First-principles data

With PBEsol, we obtain for Y3Cu4Zn2 (space group C2/m) a volume of 18.0 Å³ per atom.

With HISS, we obtain for a (100) slab of Be2P2Ra (space group I4/mmm) (5.6 Å thick film) an electron affinity (EA) of 3.60 eV.

With PBEsol, we obtain for the (001) surface of NaMoF6 (space group Fm-3m) (4.2 Å film) a maximum site-projected spin moment of 0.811 μB.

Calculations on a (11-20) slab of C3NNb2Ti2 (space group R-3m) (7.7 Å thick film) with vdW-DF3-opt2 yield a density of states within about 0.2 eV of the Fermi energy of 0.395 states/eV per atom.

Calculations on a (100) slab of Al6Co2Ni3Pt (space group P2/m) (18.3 Å thick film) with HSE06 (remark: doubtful: it includes the strain energy of another functional's geometry) yield an E_surf of 1.87 J/m2.

Calculations on a (100) slab of Ba2BrInO3 (space group P4/nmm) (10.6 Å thick film) with TASK yield a calculated VBM–CBM gap of 2.69 eV.

Calculations on CoNi3Pd2Sn8 (space group P1) with r²SCAN yield a mean nearest-neighbour (NN) distance of cobalt for a coordination number of 10 of 2.679 Å.

Calculations on a (101) slab of Ga10La2Ni (space group I4/mmm) (8.5 Å thick film) with r²SCAN yield a workfunction of 4.16 eV.

Calculations on V_C^{0} (site 3 of 5) in C5NbSi3W (space group P3m1) (40-atom host supercell) with BEEF-vdW yield a density of states within about 0.4 eV of the Fermi energy of 0.341 states/eV per atom.

With r2SCAN+rVV10, we obtain for Sn substituting for In in InAl2NP2 (space group Imm2) (1 in 5) (remark: doubtful: the moment doesn't fit the electron count, so bands are partly filled on this k-mesh) a total magnetic moment per cell of 0.778 μB and a maximum site-projected spin moment of 0.108 μB.

With PET-OMat-S (machine-learned potential), we obtain for IrPtW2 (space group P4/mmm) a volume of 15.4 Å³ per atom.

With SevenNet-l3i5 (machine-learned potential), we obtain for a vanadium substitutional on Hf in HfN2Sc (space group P4/mmm) (1 in every 8 substituted) a substitutional energy of 1.83 eV.

With PBEsol, we obtain for a (100) slab of Ag3BaIn (space group I4mm) (7.5 Å thick film) an E_surf of 0.72 J/m2.

Calculations on Vac_Cl^{0} in Cl6MnTlV (space group P312) (27-atom simulation cell, with respect to the elemental phases) with LDA (remark: doubtful: it includes the strain energy of another functional's geometry) yield an E_form of 3.06 eV.

As measured, EuZn2Ge2 (I4/mmm) has a saturation moment per atom of 1.32 μB (powder, in a saturating field, 2 K, magnetization at 5.5 T). Calculations on EuZn2Ge2 (space group I4/mmm) with r²SCAN yield a magnetic moment per atom of 1.40 μ_B/atom.

With r2SCAN+rVV10, we obtain for BiIr4O12Y (space group C2/m) a magnetic moment per atom of 0.27 μ_B/atom.